HSEsol, of the electrons alone, at long wavelengths run on hexagonal AgYO2 (P63/mmc, #194) finished: birefringence = 0.072, refractive index = 2.076
r2SCANh, of the electrons alone, at long wavelengths run on orthorhombic Ta3O7F (Cmmm, #65) finished: birefringence = 0.057, refractive index = 2.099
r2SCANh, of the electrons alone, at long wavelengths run on thortveitite-type In2Ge2O7 (C2/m) finished: birefringence = 0.055, refractive index = 1.847
HSE06, of the electrons alone, at long wavelengths run on orthorhombic AlZnSbTe (Pmn21, #31) finished: birefringence = 0.010, refractive index = 2.943
HSE06, of the electrons alone, at long wavelengths run on monoclinic thorium titanate (C2/c, #15) finished: birefringence = 0.188, refractive index = 2.188
HSEsol, of the electrons alone, at long wavelengths run on tetragonal MoSn2O6 (P42/mnm, #136) finished: birefringence = 0.142, refractive index = 2.171
r2SCAN0, of the electrons alone, at long wavelengths run on Ge19Sb4I4 (P-43n) finished: birefringence = 0.000, refractive index = 3.795
r2SCAN, of the electrons alone, at long wavelengths run on trigonal barium cadmium tantalate (P-3m1, #164) finished: birefringence = 0.022, refractive index = 2.092
B3LYP, of the electrons alone, at long wavelengths run on tetragonal Hf2Ba3O7 (I4/mmm, #139) finished: birefringence = 0.010, refractive index = 1.974
r2SCANh, of the electrons alone, at long wavelengths run on triclinic SrSc2Se4O12 (P-1, #2) finished: birefringence = 0.127, refractive index = 1.797
PBEsol+U, of the electrons alone, at long wavelengths run on Magnéli phase V5O9 (P-1, #2) finished: birefringence = 0.801, refractive index = 4.037
PBE0, of the electrons alone, at long wavelengths run on monoclinic zirconium dioxide (P21/c, #14) finished: birefringence = 0.082, refractive index = 2.120; vs expt.: size of the birefringence 0.07 (baddeleyite, greatest minus least index), refractive index 2.2 (baddeleyite, at 589 nm)
r2SCAN0, of the electrons alone, at long wavelengths run on rhombohedral LaAlO3 (R-3c) finished: birefringence = 0.011, refractive index = 1.998; vs expt.: refractive index 2 (at 1240 nm, spectroscopic ellipsometry)
HSEsol, of the electrons alone, at long wavelengths run on CuPt-ordered GaInAs2 finished: birefringence = 0.028, refractive index = 3.431
HSE06, on the structure from r2SCAN+U, of the electrons alone, at long wavelengths run on orthorhombic VSnO4 (Cmmm, #65) finished: birefringence = 0.290, refractive index = 2.303
HSE06, of the electrons alone, at long wavelengths run on cubic La2O3 (Ia-3) finished: birefringence = 0.000, refractive index = 1.930; vs expt.: La2O3 (phase not stated): refractive index 1.88 (at 525 nm, approximate, for 500-550 nm)